Computed values

GFN1-xTB (tight binding) run on As2 Ga4 N1 P1 (I-42m) finished: polycrystalline shear modulus in the Voigt-Reuss-Hill approximation = 36.36 GPa, modulus of elasticity (Hill average) = 92.46 GPa, elastic tensor component C11 = 104.2 GPa, elastic tensor component C12 = 53.30 GPa, elastic tensor component C13 = 48.80 GPa, elastic tensor component C33 = 97.45 GPa
r²SCAN run on A-type La2O3 finished: polycrystalline shear modulus in the Voigt-Reuss-Hill approximation = 42.71 GPa, modulus of elasticity (Hill average) = 114.8 GPa, elastic tensor component C11 = 212.4 GPa, elastic tensor component C12 = 127.0 GPa, elastic tensor component C13 = 85.16 GPa, elastic tensor component C33 = 133.7 GPa
GGA-PBEsol run on Al2 Ga3 In2 P7 (R3m) finished: polycrystalline shear modulus in the Voigt-Reuss-Hill approximation = 43.01 GPa, modulus of elasticity (Hill average) = 109.2 GPa, elastic tensor component C11 = 142.7 GPa, elastic tensor component C12 = 49.28 GPa
PET-OMat-S (machine-learned potential) run on Ag1 Cu3 Pd2 (P4/mmm) finished: polycrystalline shear modulus in the Voigt-Reuss-Hill approximation = 35.15 GPa, modulus of elasticity (Hill average) = 97.06 GPa, elastic tensor component C11 = 143.4 GPa, elastic tensor component C12 = 133.3 GPa, elastic tensor component C13 = 128.2 GPa, elastic tensor component C33 = 151.9 GPa
PET-OMAD-S (machine-learned potential) run on As1 Be1 Cs4 P1 (R3m) finished: polycrystalline shear modulus in the Voigt-Reuss-Hill approximation = 6.13 GPa, modulus of elasticity (Hill average) = 16.19 GPa, largest normal-mode wavenumber at the simulation cell's Brillouin-zone center = 810.4 cm^-1, mixing energy relative to Cs4BeP2 and Cs4BeAs2 in the R-3m structure = 0.276 meV/atom, Poisson's ratio (Hill) = 0.320, speed of sound (longitudinal, polycrystalline) = 2.452 km/s
EAM (force field) run on Mo3 Ta4 (R3m) finished: polycrystalline shear modulus in the Voigt-Reuss-Hill approximation = 87.31 GPa, modulus of elasticity (Hill average) = 231.3 GPa, elastic tensor component C11 = 344.6 GPa, elastic tensor component C12 = 165.1 GPa, elastic tensor component C13 = 153.2 GPa, elastic tensor component C33 = 347.2 GPa
PET-OMAD-S (machine-learned potential) run on Hg1 S1 Sn1 (P3m1) finished: polycrystalline shear modulus in the Voigt-Reuss-Hill approximation = 9.73 GPa, modulus of elasticity (Hill average) = 26.61 GPa, elastic tensor component C11 = 50.18 GPa, elastic tensor component C12 = 22.69 GPa, elastic tensor component C13 = 28.07 GPa, elastic tensor component C33 = 43.27 GPa
GGA-PBEsol run on Ag2 Ba1 S2 Se2 Sn1 (C2) finished: polycrystalline shear modulus in the Voigt-Reuss-Hill approximation = 14.52 GPa, modulus of elasticity (Hill average) = 38.59 GPa, Poisson's ratio (Hill) = 0.329, speed of sound (longitudinal, polycrystalline) = 3.186 km/s, polycrystalline transverse sound velocity = 1.610 km/s, Θ_D (elastic) = 182.1 K
PET-OMat-S+D3(BJ) (machine-learned potential) run on H6 Rb3 Rh1 (Fm-3m) finished: polycrystalline shear modulus in the Voigt-Reuss-Hill approximation = 16.57 GPa, modulus of elasticity (Hill average) = 41.06 GPa, elastic tensor component C11 = 54.91 GPa, elastic tensor component C12 = 11.88 GPa, elastic tensor component C44 = 13.90 GPa, Poisson's ratio (Hill) = 0.239
SevenNet-0 (machine-learned potential) run on Ag1 In1 Se3 Zn1 (Cm) finished: polycrystalline shear modulus in the Voigt-Reuss-Hill approximation = 11.54 GPa, modulus of elasticity (Hill average) = 31.91 GPa, Poisson's ratio (Hill) = 0.382, speed of sound (longitudinal, polycrystalline) = 3.366 km/s, polycrystalline transverse sound velocity = 1.471 km/s, Θ_D (elastic) = 164.4 K
PET-OMat-S (machine-learned potential) run on Pb4 Se4 Sn1 Te1 (Cm) finished: polycrystalline shear modulus in the Voigt-Reuss-Hill approximation = 20.57 GPa, modulus of elasticity (Hill average) = 52.45 GPa, Poisson's ratio (Hill) = 0.275, speed of sound (longitudinal, polycrystalline) = 2.966 km/s, polycrystalline transverse sound velocity = 1.651 km/s, Θ_D (elastic) = 175.0 K [observed: Pb0.8Sn0.2Se0.8Te0.2 (alloy, Fm-3m): Debye temperature 189.3 K (from elastic constants, from measured sound speeds)]
SevenNet-l3i5 (machine-learned potential) run on Cd1 S5 Sn5 Te1 (Cm) finished: polycrystalline shear modulus in the Voigt-Reuss-Hill approximation = 10.93 GPa, modulus of elasticity (Hill average) = 29.26 GPa, largest normal-mode wavenumber at the simulation cell's Brillouin-zone center = 225.4 cm^-1, Poisson's ratio (Hill) = 0.339, speed of sound (longitudinal, polycrystalline) = 2.925 km/s, polycrystalline transverse sound velocity = 1.445 km/s